Computed values

Ga2SnTe (space group I-42d); PBEsol; E_form -0.11 eV atom⁻¹
tetragonal In5Al2As7 (space group I-4m2), Cd dopant on an In site (site 3 of 3), 1 out of 10; PBEsol; ΔE_sub 0.89 eV
triclinic FeSi4P4 (space group P1); HSE12; theoretical energy band gap 2.04 eV; vs observed: band gap = 1.18 eV (powder, diffuse reflectance)
trigonal HgGeS(11-20) surface (space group P3m1), 7.1 Å thick layer; r2SCAN; surface energy per unit area 0.22 J m⁻²
monoclinic ordered NbTe1.5Se1.5 (space group Pm); r²SCAN+D3(BJ); theoretical energy band gap 0.00 eV
orthorhombic ordered Mg0.5Cd0.5S (space group Pmc21), neutral antisite Mg on the Cd sublattice, 32-atom supercell, referenced to the pure elements; r2SCAN; formation energy -1.68 eV
orthorhombic Pt2B(010) surface (space group Fddd), 8.6 Å thick layer; r²SCAN+SOC (remark: doubtful: it includes the strain energy of another functional's geometry); surface energy per unit area 1.56 J m⁻²
trigonal ordered Cs0.5K0.5CdP(11-20) surface (space group P-3m1), 8.8 Å thick layer; TPSS; ionisation energy 3.47 eV
Hf2SSe3 (space group P3m1), neutral S vacancy, 24-atom cell, from the pure elements; rev-vdW-DF2; formation energy 4.38 eV
V4GeSiN2 (space group P-6m2), (11-20) surface, 4.4 Å film; r²SCAN+D3(BJ)-ATM+SOC; work function 4.03 eV
cubic NaPbIrH6 (space group F-43m); HISS; theoretical energy band gap 3.35 eV
monoclinic BiTeO4 (space group Cc), neutral antisite Te on the Bi sublattice (8-fold site), 24-atom supercell, referenced to the pure elements; r²SCAN+D4 (remark: doubtful: it includes the strain energy of another functional's geometry); formation energy 3.01 eV
rhombohedral Mg3Bi2(0001) surface (space group R-3c), 11.5 Å thick layer; MS-PBEl; conduction band minimum below the vacuum level 4.43 eV
orthorhombic HfZrBi(001) surface (space group Pnma), 14.2 Å thick layer; BLYP (remark: doubtful: it includes the strain energy of another functional's geometry); surface energy per unit area 0.89 J m⁻²
tetragonal In2S3 (space group I41/amd), Pb dopant on an In site (site 2 of 3), 1 out of 16; PBEsol; ΔE_sub 1.25 eV
monoclinic Si(001) surface (space group C2/m), 12.5 Å layer with hydrogen surface passivation; PET-MAD-S 1.6 (machine-learned potential); surface formation energy with respect to the bulk and H2 molecules 0.164 J m⁻²